r²SCAN predicts that Sc$_{4}$Y$_{3}$LiSi$_{3}$Te (No. 129) (remark: the magnetic order is undecided) has a maximum local moment m$_{max}$ of 0.32 μ_B, a saturation magnetisation μ_0M_s of 0.13 T, an absolute value of the spin polarization at E$_{F}$ of 45 % and an energy by which FM order is favored over the best competing order of 0.0 meV per magnetic atom.

r²SCAN gives Nb$_{3}$Ta$_{2}$O$_{12}$ (No. 60) (remark: the magnetic order is undecided) a maximum local moment m$_{max}$ of 0.08 μ_B, a saturation magnetisation μ_0M_s of 0.03 T, an absolute value of the spin polarization at E$_{F}$ of 47 % and an energy by which FM order is favored over the best competing order of 1 meV per magnetic atom.

r²SCAN predicts that Co$_{2}$Fe$_{3}$Ge$_{3}$ (No. 193) (remark: the magnetic order is undecided) has a maximum local moment m$_{max}$ of 2.48 μ_B, a saturation magnetisation μ_0M_s of 0.92 T, an absolute value of the spin polarization at E$_{F}$ of 52 % and an energy by which FM order is favored over the best competing order of 1 meV per magnetic atom.

HSE gives NaGdCoWO6 (P21) a maximum local moment m$_{max}$ of 6.87 μ_B, a saturation magnetisation μ_0M_s of 0.00 T and an energy by which FM order is favored over the best competing order of -2 meV per magnetic atom.

r²SCAN gives Pd$_{7}$AgO$_{12}$ (No. 10) (remark: the magnetic order is undecided) a maximum local moment m$_{max}$ of 0.22 μ_B, a saturation magnetisation μ_0M_s of 0.01 T, an absolute value of the spin polarization at E$_{F}$ of 8 % and an energy by which FM order is favored over the best competing order of 0.0 meV per magnetic atom.

r²SCAN+rVV10 gives K5As4 (P-1) (remark: the magnetic order is undecided) a maximum local moment m$_{max}$ of 0.04 μ_B, a saturation magnetisation μ_0M_s of 0.01 T and an absolute value of the spin polarization at E$_{F}$ of 7 %.

r²SCAN gives Sc2FeCo5Si2 (P4/mbm) a maximum local moment m$_{max}$ of 3.10 μ_B, a saturation magnetisation μ_0M_s of 0.63 T, an absolute value of the spin polarization at E$_{F}$ of 100 % and an energy by which FM order is favored over the best competing order of 59 meV per magnetic atom.

r²SCAN gives Ir$_{4}$Mn$_{6}$CsAs$_{2}$ (No. 139) a maximum local moment m$_{max}$ of 3.56 μ_B, a saturation magnetisation μ_0M_s of 0.00 T, an absolute value of the spin polarization at E$_{F}$ of 0.00 % and an energy by which FM order is favored over the best competing order of -157 meV per magnetic atom.

r²SCAN predicts that Mn4SiBi2 (I4/mcm) has a maximum local moment m$_{max}$ of 3.70 μ_B, a saturation magnetisation μ_0M_s of 0.00 T, an absolute value of the spin polarization at E$_{F}$ of 0.00 % and an energy by which FM order is favored over the best competing order of -27.9 meV per magnetic atom.

r²SCAN gives Co$_{8}$Se$_{3}$S$_{13}$ (No. 146) a maximum local moment m$_{max}$ of 1.11 μ_B, a saturation magnetisation μ_0M_s of 0.27 T, an absolute value of the spin polarization at E$_{F}$ of 100 % and an energy by which FM order is favored over the best competing order of 38 meV per magnetic atom.

r²SCAN predicts that Rh$_{3}$Co$_{3}$Nb$_{2}$ (No. 229) (remark: the magnetic order is undecided) has a maximum local moment m$_{max}$ of 1.45 μ_B, a saturation magnetisation μ_0M_s of 0.35 T, an absolute value of the spin polarization at E$_{F}$ of 52 % and an energy by which FM order is favored over the best competing order of 4 meV per magnetic atom.

r²SCAN gives Y$_{4}$NaC$_{3}$ (No. 194) (remark: the magnetic order is undecided) a maximum local moment m$_{max}$ of 0.40 μ_B, a saturation magnetisation μ_0M_s of 0.04 T, an absolute value of the spin polarization at E$_{F}$ of 29 % and an energy by which FM order is favored over the best competing order of 1 meV per magnetic atom.

r²SCAN+rVV10 gives KBaCrO3I (P4/nmm, #129) a maximum local moment m$_{max}$ of 1.89 μ_B, a saturation magnetisation μ_0M_s of 0.00 T, an absolute value of the spin polarization at E$_{F}$ of 0.00 % and an energy by which FM order is favored over the best competing order of -11 meV per magnetic atom.

r²SCAN predicts that FeRh (P4/nmm) has a maximum local moment m$_{max}$ of 3.16 μ_B, a saturation magnetisation μ_0M_s of 1.80 T, an absolute value of the spin polarization at E$_{F}$ of 46 % and an energy by which FM order is favored over the best competing order of 16 meV per magnetic atom. When FeRh (CsCl type, Pm-3m) is measured, the ordered moment is 3.17 μB (for Fe, ferromagnetic state above 320 K, near-equiatomic). When FeRh (CsCl-type, Pm-3m) is measured, the saturation moment per atom is 1.85 μB (polycrystal, 52.0 at.% Rh; high-temperature ferromagnetic phase, extrapolated to 0 K, magnetization).

r²SCAN gives InCo$_{2}$Th$_{2}$ (No. 71) a maximum local moment m$_{max}$ of 1.22 μ_B, a saturation magnetisation μ_0M_s of 0.13 T, an absolute value of the spin polarization at E$_{F}$ of 24 % and an energy by which FM order is favored over the best competing order of 4 meV per magnetic atom.

r²SCAN+rVV10 predicts that Cr$_{3}$Te$_{4}$ (No. 164) (remark: the magnetic order is undecided) has a maximum local moment m$_{max}$ of 3.67 μ_B, a saturation magnetisation μ_0M_s of 0.67 T, an absolute value of the spin polarization at E$_{F}$ of 94 % and an energy by which FM order is favored over the best competing order of 3 meV per magnetic atom. In experiments on Cr3Te4 (C2/m), the saturation moment per atom is 0.857 μB (approximate, printed per Cr atom). In experiments on Cr3Te4 (monoclinic, C2/m), the ordered moment is 2.68 μB (single crystal, for Cr, 3 K, field-dependent magnetization M(H)).

r²SCAN+U+rVV10 gives CuPd(HCO$_{3}$)(NO$_{3}$)$_{3}$ (No. 2) a maximum local moment m$_{max}$ of 0.72 μ_B, a saturation magnetisation μ_0M_s of 0.00 T and an energy by which FM order is favored over the best competing order of -2 meV per magnetic atom.

r²SCAN+rVV10 gives AgSb$_{4}$Te$_{4}$F$_{30}$ (No. 82) (remark: the magnetic order is undecided) a maximum local moment m$_{max}$ of 0.55 μ_B, a saturation magnetisation μ_0M_s of 0.02 T and an energy by which FM order is favored over the best competing order of 0.0 meV per magnetic atom.

r²SCAN predicts that ReMg$_{2}$N$_{3}$ (No. 12) (remark: the magnetic order is undecided) has a maximum local moment m$_{max}$ of 0.18 μ_B, a saturation magnetisation μ_0M_s of 0.00 T, an absolute value of the spin polarization at E$_{F}$ of 0.00 % and an energy by which FM order is favored over the best competing order of 0.0 meV per magnetic atom.

r²SCAN predicts that WPd2 (I4/mmm) has a maximum local moment m$_{max}$ of 0.45 μ_B, a saturation magnetisation μ_0M_s of 0.00 T, an absolute value of the spin polarization at E$_{F}$ of 0.00 % and an energy by which FM order is favored over the best competing order of -21 meV per magnetic atom.

r²SCAN+U predicts that TiIn$_{3}$Mn$_{3}$SbO$_{12}$ (No. 198) (remark: the magnetic order is undecided) has a maximum local moment m$_{max}$ of 4.15 μ_B, a saturation magnetisation μ_0M_s of 0.00 T and an energy by which FM order is favored over the best competing order of -12 meV per magnetic atom.

r²SCAN predicts that CrBiPbO$_{4}$ (No. 84) has a maximum local moment m$_{max}$ of 2.42 μ_B, a saturation magnetisation μ_0M_s of 0.00 T and an energy by which FM order is favored over the best competing order of -5 meV per magnetic atom.

r²SCAN predicts that Nb$_{4}$GaSe$_{8}$ (No. 216) (remark: the magnetic order is undecided) has a maximum local moment m$_{max}$ of 0.13 μ_B, a saturation magnetisation μ_0M_s of 0.03 T and an energy by which FM order is favored over the best competing order of 2 meV per magnetic atom.

r²SCAN gives Zn$_{8}$Co$_{5}$ (No. 217) a maximum local moment m$_{max}$ of 1.74 μ_B, a saturation magnetisation μ_0M_s of 0.00 T, an absolute value of the spin polarization at E$_{F}$ of 0.00 % and an energy by which FM order is favored over the best competing order of -29 meV per magnetic atom.

r²SCAN gives Ba3CrNb32O56 (P1) (remark: the magnetic order is undecided) a maximum local moment m$_{max}$ of 2.91 μ_B and a saturation magnetisation μ_0M_s of 0.04 T.

r²SCAN+rVV10 gives Bi$_{2}$La$_{4}$O (No. 139) a maximum local moment m$_{max}$ of 0.28 μ_B and a saturation magnetisation μ_0M_s of 0.17 T.

r²SCAN+U gives monoclinic CePO$_{4}$ (remark: the magnetic order is undecided) a maximum local moment m$_{max}$ of 0.95 μ_B, a saturation magnetisation μ_0M_s of 0.15 T and an energy by which FM order is favored over the best competing order of 0.0 meV per magnetic atom.

r²SCAN+U gives Cs$_{16}$Li$_{16}$Co$_{7}$O$_{32}$B (No. 1) (remark: the magnetic order is undecided) a maximum local moment m$_{max}$ of 2.95 μ_B, a saturation magnetisation μ_0M_s of 0.06 T and an energy by which FM order is favored over the best competing order of -5 meV per magnetic atom.

r²SCAN predicts that CoB$_{2}$ (No. 11) has a maximum local moment m$_{max}$ of 0.42 μ_B, a saturation magnetisation μ_0M_s of 0.00 T, an absolute value of the spin polarization at E$_{F}$ of 0.00 % and an energy by which FM order is favored over the best competing order of -14 meV per magnetic atom.

r²SCAN+U gives La$_{15}$Cu$_{16}$O$_{48}$B (No. 8) a maximum local moment m$_{max}$ of 0.80 μ_B and a saturation magnetisation μ_0M_s of 0.00 T.

r²SCAN gives Rh$_{2}$Co (No. 187) a maximum local moment m$_{max}$ of 2.20 μ_B, a saturation magnetisation μ_0M_s of 0.00 T, an absolute value of the spin polarization at E$_{F}$ of 0.00 % and an energy by which FM order is favored over the best competing order of -18.3 meV per magnetic atom.

r²SCAN gives Co12Ni17 (I-43m) a maximum local moment m$_{max}$ of 2.00 μ_B, a saturation magnetisation μ_0M_s of 1.27 T, an absolute value of the spin polarization at E$_{F}$ of 67 % and an energy by which FM order is favored over the best competing order of 86 meV per magnetic atom.